First-principles data

cubic CsBH4 (cesium tetrahydroborate) [F-43m], (001) slab, 7.2-Å-thick slab by r2SCAN+D3(BJ) -> ionisation energy 6.7 eV
tetragonal SrPt2GaGe [P4/nmm] by PET-OMat-S (machine-learned potential) (remark: without LO-TO splitting) -> highest phonon wavenumber at q = 0 (without LO–TO splitting) 201 1/cm
cubic TiTaW2 [F-43m], (110) slab, 9.0-Å-thick slab by GGA-PBEsol -> electron work function 4.8 eV
SrCaGe [P4/nmm] by LAK -> hole effective mass m_h* harmonically averaged over directions 0.438 m_e
monoclinic InGa4AlSb6 [P2], neutral native indium interstitial, 24-atom supercell, elemental reference states by r2SCAN+rVV10 (remark: doubtful: it includes the strain energy of another functional's geometry) -> formation enthalpy 2.1 eV
rhombohedral Na2HfI6 [R-3], ultrathin sheet, 3L by r²SCAN -> computed band gap 2.7 eV
tetragonal CuGa4Al [I4/mcm], neutral aluminum monovacancy, 24-atom supercell, elemental reference states by PET-OMat-S (machine-learned potential) -> formation enthalpy 0.2 eV
orthorhombic SrV3O7 [Pmmn], gold at the vanadium position (10-fold site), dopant: Au, 8.33% by DSH (remark: doubtful) -> computed largest spacing between adjacent energy levels near the Fermi level 2.684 eV
hexagonal Mo2Se3Te [P-6m2] by DD-r2SCANH -> computed largest spacing between adjacent energy levels near the Fermi level 0.951 eV, computed occupied-unoccupied gap 0.951 eV [observed: Mo2Se3Te (alloy, P63/mmc): optical gap 1.42 eV (1 layer, photoluminescence peak)]
tetragonal PdNiGe [P4/nmm] by r²SCAN -> near-Fermi-level density of states (DOS, window half-width ≈ 0.4 eV) 0.207 states/eV per atom
YPt2B [P3212], Ni substituting for Pt, 1 in 18 by HSE -> computed occupied-unoccupied gap 0.000 eV
tetragonal YTi2Co2 [I4/mmm], nickel at the cobalt position, 1/10 substitution by HSE -> near-Fermi-level density of states (DOS, window half-width ≈ 0.4 eV) 0.607 states/eV per atom
monoclinic Hf3TaSe8 [P2/m] by rev-vdW-DF2 -> computed band gap 0.0 eV
CaV2Ga4 [I4/mmm] by GGA-PBEsol (remark: without LO-TO splitting) -> highest phonon wavenumber at q = 0 (without LO–TO splitting) 277 1/cm
orthorhombic Ca2GaAl [Cmcm], zinc at the aluminum position, 1/8 substitution by GGA-PBEsol -> substitution energy E_sub 0.1 eV
orthorhombic In3Al2As4Sb [Imm2], (010) slab, 8.5-Å-thick slab by mTASK -> electron affinity (EA) 3.2 eV
monoclinic MgRuGa2 [P21/c], (010) slab, 11.1-Å-thick slab by BEEF-vdW -> near-Fermi-level density of states (DOS, window half-width ≈ 0.2 eV) 0.555 states/eV per atom
Ca2Pt3InAl4 [P-4m2], neutral Ca interstitial, 30-atom cell by r2SCAN+SOC -> near-Fermi-level density of states (DOS, window half-width ≈ 0.4 eV) 0.427 states/eV per atom
tetragonal Ag2CuPS4 [I-4], arsenic at the phosphorus position, 1/4 substitution by r²SCAN -> substitution energy E_sub 0.9 eV
trigonal BaRhTeO6 [P312], (11-20) slab, 7.8-Å-thick slab by r²SCAN -> total magnetic moment per atom 0.1 μB/atom
monoclinic Ac2CoSnO6 [C2/m], aluminum at the cobalt position, 1/4 substitution by GGA-PBEsol (remark: not the ground state) -> total spin moment per cell 8 Bohr magnetons, maximum local spin moment 2.291 Bohr magnetons
hexagonal Co (cobalt) [P6/mmm], (10-11) slab, 9.8-Å-thick slab by PBEsol+SOC -> computed band gap 0.0 eV [observed: bulk Co (P63/mmc): band gap 0 eV (a metal, no gap)]
MgCd2HgTe4 [Amm2], In substituting for Cd, 1 in 8 by r²SCAN -> substitution energy E_sub 1.0 eV
tetragonal Rb2MnCl5Br [I4mm], neutral chlorine antisite on the bromine site, 36-atom supercell, elemental reference states by vdW-DF2 (remark: doubtful: it includes the strain energy of another functional's geometry) -> formation enthalpy -0.5 eV